Simulation summary

| compound | symmetry | case | experiment | functional | remark | result |
|---|---|---|---|---|---|---|
| NaZr4Se5 | R3m | - | - | DFT-r2SCAN | - | heat of formation -1.53 eV per atom |
| rock-salt barium oxide (1 0 0) surface | Fm-3m | - | BaO (Fm-3m): ionisation energy = 5 eV (photoemission threshold) | DFT-r2SCAN | - | ionization potential (IP) 3.20 eV |
| CuRhSn | P63/mmc | - | - | DFT-r2SCAN | - | volume per atom 15.2 Å3/atom |
| CsPt2Zn2 | I4/mmm | - | - | r2SCAN+rVV10 | - | volume per atom 21.1 Å3/atom |
| BaSnF6 (barium hexafluorostannate) | R-3m | (11-20) face | - | DFT-r2SCAN | - | surface energy per unit area 0.27 J m⁻² |
| I2La2Te | R-3m | - | - | optB86b-vdW | - | volume per atom 38.1 Å3/atom |
| Si4Ta3Zr2 (1 0 0) surface | P21/c | - | - | r2SCAN+rVV10 | - | surface energy per unit area 2.24 J m⁻² |
| LiInO2 (lithium indium oxide) | Pna21 | - | - | r2SCAN+rVV10 | - | volume per atom 12.5 Å3/atom |
| ThTe (thorium monotelluride) | Fm-3m | - | ThTe (CsCl type, Pm-3m): density = 10.61 g/cm³ (X-ray density) | r2SCAN+rVV10 | - | ρ 9.58 g/cc; cohesive energy (E_coh) 5.61 eV per atom; D(EF) 0.791 per eV per atom |
| NbRh (1 0 1) surface | P4/mmm | - | - | DFT-PBE | - | work function φ 4.52 eV |
| crystal of MoSe2 grown at anion share 0.7 and a temperature of 1100 °C, with niobium doping of 10^20.55 per cm³ | - | - | - | Our DFT code (r2SCAN) | an upper limit | log10 of the compensating charge concentration in cm⁻³ 12 |
| silicon (dopant: gallium, concentration: 10^18.8 atoms/cm³, growth temperature: 600 °C) | - | - | - | VASP (PBEsol with hybrid band edges) | - | log10 p (cm^-3) 18.71; log10 of the compensating charge concentration in cm⁻³ 12.37; dopant supersaturation 0.0895 eV |
| ZrSiSe (zirconium silicon selenide) | P4/nmm | - | - | DFT-r2SCAN | - | average surface energy γ_avg of the Wulff particle 0.38 J m⁻²; area fraction of the dominant facet family in the Wulff shape 81 %; flatness of the minimum-surface-energy crystal shape 8.76; elongation of the equilibrium morphology 1; sphericity of the equilibrium crystal shape 0.48 |
| ZrTi2Ga | Cmcm | temperature: 1200 | - | PET-OMat | - | max(αa, αb, αc) − min(αa, αb, αc) for 300–1200 K (MD, universal ML potential) 2.2 ppm/K |
| cubic scandium oxide | Ia-3 | - | band gap = 5.7 eV | DFT-HSE06 | - | theoretical minimum direct band gap 5.69 eV |
| ScO(OH) (scandium oxyhydroxide) | Pmn21 | - | ScO(OH) (orthorhombic): formation enthalpy = -1093.3 kJ/mol (298 K) | r2SCAN+rVV10 | - | heat of formation -2.85 eV per atom |
| defect chalcopyrite Al2CdTe4 (1 0 0) surface | - | - | - | HSE06, with the vacuum from r2SCAN+rVV10 | - | HSE06 electron affinity of the most stable surface 3.92 eV |
| GaP with 8×10¹⁶ cm⁻³ Be at +0.6% strain | - | - | - | VASP (PBEsol) | - | binding energy 43.0 meV; r_rms 2.59 nm; temperature at which carriers freeze out 156 K |
| Mn3NiO8 | P4332 | - | - | r2SCAN+U | - | volume per atom 10.7 Å3/atom |
| AcO3Sc | R-3c | - | - | DFT-r2SCAN | - | ρ 7.67 g/cc; ΔE vs. competing phases 7 meV/atom; cohesive energy (E_coh) 7.03 eV per atom |
| CdTe (cadmium telluride) | - | - | volume = 34.01 Å³/atom (diffraction) | r2SCAN+rVV10 | - | volume per atom 34.6 Å3/atom |
| TiV2C | P4/nmm | (001) surface | - | r2SCAN+rVV10 | - | surface energy per unit area 2.64 J m⁻² |
| PdRaZn (10-10) surface | P63/mmc | - | - | DFT-r2SCAN | - | surface energy per unit area 0.63 J m⁻² |
| Ca2CuSi2 | Cmcm | - | - | DFT-r2SCAN | - | theoretical energy gap 0.00 eV |